{"compound": "HfZrSi₂O₈", "space_group": "P4̄m2, tetragonal", "method": "PBEsol", "volume [Å³/atom]": 11.3}
{"compound": "face-centered cubic K", "method": "PBEsol", "volume [Å³/atom]": 70.5, "observed": "K (Im-3m): volume 71.77 Å³/atom (66 K, diffraction)"}
{"compound": "Ti₃MoCo₈", "space_group": "R3m, rhombohedral", "method": "PBEsol", "volume [Å³/atom]": 11.7}
{"compound": "Li₆CdZn", "space_group": "R3̄m, rhombohedral", "system": "-3.6% biaxial strain in the (0001) plane", "method": "PBEsol", "volume [Å³/atom]": 15.9}
{"compound": "hexagonal GaTe", "space_group": "P6₃/mmc, hexagonal", "method": "LDA", "volume [Å³/atom]": 29.3, "observed": "GaTe (C2/m): volume 29.94 Å³/atom (diffraction)"}
{"compound": "Ti₄Al₂CN", "space_group": "P3̄m1, trigonal", "system": "-3.6% biaxial strain in the (10-10) plane", "method": "PET-OMAD-S (machine-learned potential)", "volume [Å³/atom]": 12.5}
{"compound": "Ca₃SiS", "space_group": "P3m1, trigonal", "system": "at 2 GPa", "method": "PET-MAD-S 1.6 (machine-learned potential)", "volume [Å³/atom]": 26.1}
{"compound": "Sc₂GaAlO₆", "space_group": "Cm, monoclinic", "system": "-1% uniaxial strain along [010]", "method": "r2SCAN", "volume [Å³/atom]": 10.9}
{"compound": "GeSiO₄", "space_group": "P4̄2₁m, tetragonal", "method": "MACE-MPA-0 (machine-learned potential)", "volume [Å³/atom]": 8.9}
{"compound": "IrSi2", "space_group": "Fm-3m", "system": "-1.2% uniaxial strain along [001]", "method": "PET-OMAD-S (machine-learned potential)", "volume [Å³/atom]": 15.2}
{"compound": "ZrCoBi", "space_group": "F4̄3m, cubic", "system": "+1.5% uniaxial strain along [110]", "method": "PET-OMAD-S (machine-learned potential)", "volume [Å³/atom]": 19.4}
{"compound": "Ge₁₃Si₃", "space_group": "Cm, monoclinic", "method": "GFN1-xTB (tight binding)", "volume [Å³/atom]": 23.9}
{"compound": "LuCrO3", "space_group": "Pnma", "system": "+1% biaxial strain in the (001) plane", "method": "PBEsol", "remark": "not the ground state", "volume [Å³/atom]": 10.6}
{"compound": "cubic perovskite KNiF₃", "space_group": "Pm3̄m, cubic", "method": "PBE", "volume [Å³/atom]": 13.4}
{"compound": "Pt₃NiAl₄", "space_group": "R3, rhombohedral", "system": "-2.4% biaxial strain in the (0001) plane", "method": "EAM (force field)", "volume [Å³/atom]": 14.6}
{"compound": "TiSnO₄", "space_group": "Pmn2₁, orthorhombic", "method": "CHGNet 0.3.0 (machine-learned potential)", "volume [Å³/atom]": 11.6}
{"compound": "monoclinic WP₂", "system": "+1% biaxial strain in the (010) plane", "method": "PBEsol", "volume [Å³/atom]": 14.7, "observed": "unstrained WP2 (C2/m): volume 14.60 Å³/atom (diffraction)"}
{"compound": "Cd₈S₂Se₃Te₃", "space_group": "Pm, monoclinic", "method": "PET-MAD-S 1.6 (machine-learned potential)", "volume [Å³/atom]": 30.2}
{"compound": "Sr₃ZrTiRuO₉", "space_group": "P3m1, trigonal", "system": "-2.4% uniaxial strain along [0001]", "method": "PBEsol", "volume [Å³/atom]": 12.4}
{"compound": "W4PI", "space_group": "P4mm", "method": "rev-vdW-DF2", "volume [Å³/atom]": 18.2}
{"compound": "TaMoCo₆", "space_group": "P4/mmm, tetragonal", "method": "SevenNet-0 (machine-learned potential)", "volume [Å³/atom]": 11.9}
{"compound": "SnSi4", "space_group": "Cm", "system": "-1.2% biaxial strain in the (001) plane", "method": "MACE-MPA-0 (machine-learned potential)", "volume [Å³/atom]": 22.9}
{"compound": "Li₃SeS₂", "space_group": "P4/mmm, tetragonal", "system": "at 10 GPa", "method": "PBE", "volume [Å³/atom]": 13.6}
{"compound": "In₄Ga₂AsSb₅", "space_group": "P3m1, trigonal", "method": "PET-OMAD-S (machine-learned potential)", "volume [Å³/atom]": 31.5}
{"compound": "PbSi₅Ge₄C₂", "space_group": "Cm, monoclinic", "system": "+1% biaxial strain in the (001) plane", "method": "r2SCAN", "volume [Å³/atom]": 19.0}
{"compound": "MgZn₂O₃", "space_group": "Cm, monoclinic", "method": "rigid-ion Morse (force field)", "volume [Å³/atom]": 11.8}
{"compound": "chalcopyrite CuGaSe₂", "system": "+3% biaxial strain in the (001) plane", "method": "PBE", "volume [Å³/atom]": 23.2, "observed": "unstrained CuGaSe2 (I-42d): volume 21.76 Å³/atom (293 K, diffraction)"}
{"compound": "TiMo₃N₄", "space_group": "P6̄m2, hexagonal", "system": "+0.75% biaxial strain in the (0001) plane", "method": "PET-OMat-S (machine-learned potential)", "volume [Å³/atom]": 10.1}
{"compound": "InGa₂N₃", "space_group": "Cm, monoclinic", "method": "GFN1-xTB (tight binding)", "volume [Å³/atom]": 14.2}
{"compound": "D022 TaPd₃", "method": "PBE", "volume [Å³/atom]": 15.6, "observed": "volume 15.01 Å³/atom (diffraction)"}
{"compound": "Ru₂GeSi", "space_group": "P4/mmm, tetragonal", "system": "at 8 GPa", "method": "PBE", "volume [Å³/atom]": 12.9}
{"compound": "4H-SiC", "space_group": "P63mc", "method": "SevenNet-0 (machine-learned potential)", "volume [Å³/atom]": 10.5, "observed": "SiC (R3m): volume 10.33 Å³/atom (diffraction)"}